Computed values

MnMg₄Ca (space group P-6m2) by MACE-MPA-0 (machine-learned potential) → bulk modulus 30 GPa
FeMoLa₂Si₂ (space group P-4m2) by DFT-PBEsol → computed band gap 0.00 eV
GeS (germanium monosulfide), ultrathin sheet by rev-vdW-DF2 → ionization potential 5.28 eV
L10 FeNi (space group P4/mmm), +1.5% uniaxial strain along [001] by DFT-PBE → net moment 1.63 μB per atom [expt.: unstrained FeNi (alloy, Fm-3m): saturation moment per atom = 1.64 μB (magnetic induction)]
TaSTe (space group P-6m2) by optB88-vdW → density of states within about 0.2 eV of the Fermi level 1.130 states/eV per atom
ordered Hf₀.₅Zr₀.₅SnSe₄, ultrathin sheet by rSCAN → density of states within about 0.2 eV of the Fermi level 0.140 states/eV per atom
cubic BaTiO3 (space group Pm-3m) by optB88-vdW → computed smallest direct gap 1.903 eV [expt.: band gap = 3.41 eV (thermal gap from high-temperature equilibrium conductivity (above 600 C), conductivity minimum vs PO2)]
ordered In₀.₇₅Ga₀.₂₅Te (space group I422), +2% biaxial strain in the (001) plane by MACE-MPA-0 (machine-learned potential) → volume 33.5 Å³ per atom
Mg₃S₂Se (space group P-3m1), +2% biaxial strain in the (11-20) plane by DFT (LDA) → lowest optical phonon at the zone centre (negative if imaginary) 103.6 cm⁻¹, mean electronic relative permittivity 5.905
Ga₃P₂As (space group Imm2) by r²SCANh+D4 → computed band gap 2.25 eV
NbRbSe₃ (space group Amm2) by SevenNet-l3i5 (machine-learned potential) → volume 28.6 Å³ per atom
SiGe (space group Imm2), -1% biaxial strain in the (001) plane by DFT-PBEsol → energy relative to the unstrained cell 2.123 meV/atom, mean in-plane stress, positive in tension -1.516 GPa
orthorhombic TiLa₂O₅, -1% biaxial strain in the (010) plane by SevenNet-0 (machine-learned potential) → volume 15.6 Å³ per atom [expt.: unstrained TiLa2O5 (Pnma): volume = 15.32 Å³/atom (diffraction)]
SnCaO₂I₂ (space group P4mm), at 2 GPa by PBE+D3(BJ) → computed band gap 0.00 eV
Al₃GaIn₂P₆ (space group Cm) by GFN1-xTB (tight binding) → volume 23.0 Å³ per atom
ZrCr4N5 (space group R-3m) by MACE-MPA-0 (machine-learned potential) → volume 9.5 Å³ per atom
Mg₂AsBr (space group R3m) by vdW-DF-cx → computed smallest direct gap 0.195 eV
CdAl4O7 (space group C2/c), -1.2% uniaxial strain along [100] by DFT-r2SCAN → volume 12.1 Å³ per atom
ordered Sc₀.₅Al₀.₅N (space group P3m1) by DFT-PBE → energy of formation -1.44 eV per atom
rock-salt germanium monoselenide (space group Fm-3m) by rev-vdW-DF2 → volume 22.4 Å³ per atom [expt.: GeSe (Pnma): volume = 22.91 Å³/atom (diffraction)]
ordered Ta₀.₅Nb₀.₅N (space group Pmmn) by DFT-PBE → energy of formation -0.95 eV per atom
Ta₃HfSi₃Ge (space group Pm) by DFT-PBE → volume 16.2 Å³ per atom
SnGeTe4 (space group Cmmm) by MACE-MPA-0 (machine-learned potential) (remark: doubtful: it relaxed to a cell whose proportions differ from the given one's by over 8%) → lowest optical phonon at the zone centre (negative if imaginary) -53.43 cm⁻¹
ordered Zr₀.₅Ti₀.₅NbN₂ (space group C2/m) by DFT-PBE → volume 10.9 Å³ per atom